{"compound": "hexagonal gallium(III) sulfide", "space_group": "#169", "system": "biaxial ε∥ = -2%, (0001) plane", "experiment": "unstrained Ga2S3 (Cc): highest zone-centre phonon = 407 cm⁻¹ (powder, Raman scattering)", "method": "DFT-PBEsol", "remark": "without LO-TO splitting", "highest zone-center phonon frequency [cm⁻¹]": 398}
{"compound": "YAgS2", "space_group": "C2", "method": "DFT-PBEsol", "mean electron effective mass [electron masses]": 0.46}
{"compound": "tetragonal MnAg₂AuS₄", "space_group": "#121", "method": "DFT (LDA)", "density of states within about 0.4 eV of the Fermi level [states/eV per atom]": 0.500, "spin polarisation near the Fermi level [%]": 25.88, "largest spin moment on one atom [μB]": 1.655}
{"compound": "cubic Co₂MnIn", "space_group": "#225", "method": "DFT-PBEsol", "elastic constant C12 [GPa]": 157.3, "elastic constant C44 [GPa]": 112.3, "largest spin moment on one atom [μB]": 2.888, "Poisson's ratio (Hill average)": 0.326, "longitudinal speed of sound in a polycrystal [km/s]": 5.427, "transverse speed of sound in a polycrystal [km/s]": 2.755}
{"compound": "rhombohedral RbZn₄P₂Bi", "space_group": "#166", "system": "using the RbCd₄P₂Bi cell parameters", "method": "PET-MAD-S 1.6 (machine-learned potential)", "lowest optical phonon at the zone centre (negative if imaginary) [cm⁻¹]": 12.58}
{"compound": "orthorhombic Mg₂Mn₂SiGe", "space_group": "#74", "method": "DFT (r2SCAN)", "remark": "not the ground state", "density of states within about 0.4 eV of the Fermi level [states/eV per atom]": 0.486, "spin polarisation near the Fermi level [%]": -4.91, "highest zone-centre vibration of the computed cell [cm⁻¹]": 323.9, "largest spin moment on one atom [μB]": 3.424, "energy of mixing from MgMnSi and MgMnGe in the P4/nmm structure [meV/atom]": 5.724}
{"compound": "Sc3HfTi2P6", "space_group": "C2/m", "method": "DFT (r2SCAN)", "formation energy [eV per atom]": -1.50}
{"compound": "orthorhombic Pt₅Ga", "space_group": "#65", "method": "DFT (r2SCAN)", "lattice constant a [Å]": 3.951, "lattice constant b [Å]": 11.68, "lattice constant c [Å]": 3.916, "density [g/cm³]": 19.21, "mean distance to the nearest neighbour [Å]": 2.726}
{"compound": "cubic ZnAg₃", "space_group": "#221", "method": "PET-MAD-S 1.6 (machine-learned potential)", "formation energy [eV per atom]": -0.01}
{"compound": "wurtzite AlAs", "space_group": "P63mc", "system": "at 3 GPa", "experiment": "AlAs (F-43m) at ambient pressure: volume = 22.67 Å³/atom (diffraction)", "method": "hybrid DFT (HSE06)", "volume [Å³ per atom]": 22.0}
{"compound": "scheelite-type scandium vanadate", "space_group": "#88", "experiment": "highest zone-centre phonon = 826.1 cm⁻¹ (powder, Raman)", "method": "HSEsol", "remark": "without LO-TO splitting", "highest zone-center phonon frequency [cm⁻¹]": 881}
{"compound": "rhombohedral BaSrBiBr", "space_group": "#166", "method": "DFT-PBEsol", "mean electronic relative permittivity": 6.275, "long-wavelength refractive index (mean over directions)": 2.505, "birefringence (extraordinary less ordinary index)": -0.160}
{"compound": "trigonal Sc₂O", "space_group": "#164", "method": "rMS-RPBEl", "density of states within about 0.2 eV of the Fermi level [states/eV per atom]": 0.956, "mean Fermi velocity [10⁵ m/s]": 2.604}
{"compound": "orthorhombic TiFe₂Co₂Au", "space_group": "#44", "method": "MACE-MPA-0 (machine-learned potential)", "bulk modulus [GPa]": 181}
{"compound": "cubic AgMgRhH₆", "space_group": "#216", "method": "TPSSh", "calculated band gap [eV]": 2.89}
{"compound": "cubic YPd₂Sn", "space_group": "#225", "system": "P = 7.5 GPa", "method": "r²SCAN+SOC", "density of states within about 0.2 eV of the Fermi level [states/eV per atom]": 0.462, "mean Fermi velocity [10⁵ m/s]": 5.254}
{"compound": "orthorhombic Ga₃AlN₃Sb", "space_group": "#38", "method": "DFT (r2SCAN)", "density of states within about 0.2 eV of the Fermi level [states/eV per atom]": 0.150}
{"compound": "Hg3Zn3S4Se2", "space_group": "P3m1", "method": "DFT-PBEsol", "remark": "doubtful: the gap is so narrow that the bands may be inverted", "mean electron effective mass [electron masses]": 0.04}
{"compound": "tetragonal Sc₂AuAl", "space_group": "#123", "method": "vdW-DF2", "remark": "without LO-TO splitting", "highest zone-center phonon frequency [cm⁻¹]": 250}
{"compound": "tetragonal ordered Rb₂S₀.₅Se₀.₅", "space_group": "#123", "method": "PET-MAD-S 1.6 (machine-learned potential)", "remark": "without LO-TO splitting", "highest zone-center phonon frequency [cm⁻¹]": 161}
{"compound": "MoW3O12", "space_group": "Pm", "method": "PET-OMAD-S (machine-learned potential)", "remark": "doubtful: the cell and its end members may not have kept one structure", "energy of mixing from WO3 and MoO3 in the Pbcm structure [meV/atom]": 2.066}
{"compound": "Ti6HfV2In3", "space_group": "Cmmm", "method": "PET-OMat-S (machine-learned potential)", "lowest optical phonon at the zone centre (negative if imaginary) [cm⁻¹]": 48.12}
{"compound": "orthorhombic Ag₂SnTe₃", "space_group": "#36", "experiment": "Ag2SnTe3 (phase not stated): band gap = 0.08 eV (thermal gap, transport)", "method": "r²SCANh", "calculated band gap [eV]": 0.68}
{"compound": "monoclinic ZnAlSiN₃", "space_group": "#4", "method": "PET-MAD-S 1.6 (machine-learned potential)", "bulk modulus [GPa]": 196}